Calculated properties

According to rev-vdW-DF2, rocksalt lutetium bismuthide (under uniaxial strain of -0.5% in the [001] direction) (remark: doubtful: the pseudopotential, basis or grid may have caused an error) has a lowest optical phonon at the zone centre (negative if imaginary) of 116.1 cm⁻¹.
At the DFT-r2SCAN level, tetragonal BaPbAg₂Te₂F₂ in P4mm shows a calculated smallest direct gap of 1.465 eV.
At the SOGGA level, C4H5N3O2 in P1 (remark: doubtful) shows an electron effective mass of 2.93 electron masses.
At the DFT-PBEsol level, orthorhombic SrCoF₄ in Cmcm shows a volume of 13.9 Å³ per atom.
According to DFT-r2SCAN, tetragonal PtNi₂Si₆ in I4/mmm has a density of 6.342 g/cm³, a mean distance to the nearest neighbour of 2.361 Å, a lattice constant a of 3.881 Å, a lattice constant c of 16.73 Å and a mean distance from the Pt site to its 8 nearest neighbours of 2.481 Å.
According to HSE12s, Sr6In2O in Fm-3m (+1% uniaxial strain along [111]) has a density of states within about 0.2 eV of the Fermi level of 1.047 states/eV per atom, an energy relative to the unstrained cell of 0.561 meV/atom and a uniaxial stress, positive in tension of 0.542 GPa.
According to LAK, cubic AgSnBi in P4̄3m has a volume of 30.3 Å³ per atom.
At the rVV10 level, triclinic C₂₀H₁₀F₈O₄ in P1̄ shows a volume of 10.4 Å³ per atom. Measurements on it find a volume of 11.25 Å³/atom (203 K, diffraction).
According to DFT-PBEsol, Cs3AuGe4 in Pmmn has a volume of 35.1 Å³ per atom. Experiment gives it a volume of 35.69 Å³/atom (diffraction).
At the DFT-PBEsol level, tetragonal LaTaO₄ (lanthanum tantalate) in I4₁/a (at 5 gigapascals) shows an electron effective mass of 1.84 electron masses.
According to PBEsol+DMFT, MnFe8Pt3 in Pmmm (remark: not the ground state) has a largest lasting moment of a d shell in the paramagnet of 3.008 μB and a largest instantaneous moment of a d shell of 3.335 μB.
At the DFT-r2SCAN level, cubic Ta₂MoOs in Fm3̄m shows a density of states within about 0.2 eV of the Fermi level of 0.230 states/eV per atom and a mean Fermi velocity of 5.279 10⁵ m/s.
At the DFT-PBEsol level, L12 PdCu₃ shows a calculated band gap of 0.00 eV. Experiment gives PdCu3 (Fm-3m) a band gap of 0 eV (a metal, no gap).
At the WC level, rhombohedral BiVO₃ in R3c shows a magnetic moment of 0.40 μB per atom.
According to MACE-MPA-0 (machine-learned potential), FePtPdNi in Pmm2 (-2.4% biaxial strain in the (100) plane) has an energy relative to the unstrained cell of 14.21 meV/atom and a mean in-plane stress, positive in tension of -7.301 GPa.
At the DFT-HSE06 level, triclinic ZnMgSe₂ in P1 shows a calculated band gap of 2.86 eV.
According to PET-OMAD-S (machine-learned potential), orthorhombic Zr₃Bi₂As in Cmcm (in the unit cell of Zr₃Bi₂Sb) has a bulk modulus of 77 GPa.
At the MACE-MPA-0+D3(BJ) (machine-learned potential) level, trigonal Sn₂WMoS₈ in P3m1 (under uniaxial strain of -1% in the [11̄00] direction) shows an energy relative to the unstrained cell of 0.979 meV/atom and a uniaxial stress, positive in tension of -1.580 GPa.
At the DFT-r2SCAN level, monoclinic SrTaF₇ in P2₁/m shows a hole mass (harmonic mean over directions) of 4.018 m_e.
According to r²SCAN+D4, triclinic C₁₂H₁₂Br₂Cl₂AuN₂ in P1̄ (remark: doubtful: the cells may be in different spin or electronic states, so their differences needn't come from the stated change) has a calculated band gap of 0.00 eV.
At the PET-OMAD-S (machine-learned potential) level, Ta6WMo in I4/mmm shows a formation energy of -0.07 eV per atom.
According to DFT-HSE06, γ-silicon nitride (biaxial ε∥ = +3%, (111) plane) has an onset of strong absorption (10 per μm) of 6.856 eV, a reflectance at 589 nm of 13.58 %, a refractive index at 589 nm of 2.167, an extinction coefficient at 589 nm of 0.000, a refractive index at 193 nm of 2.610 and an extinction coefficient at 193 nm of 0.075. Measurements on unstrained Si3N4 (amorphous) find a refractive index of 2.06 (at 436 nm).
According to r²SCAN+D3(BJ), TaW3Se8 in Pmm2 (-1.6% biaxial strain in the (010) plane) has a longest distance from W to its first shell of neighbours of 2.533 Å and a strain normal to the (010) plane of 0.603 %.
At the SOGGA level, rhombohedral Hg₂Zn₂S₃Te in R3m (biaxial ε∥ = +1%, (112̄0) plane) shows a volume of 24.1 Å³ per atom.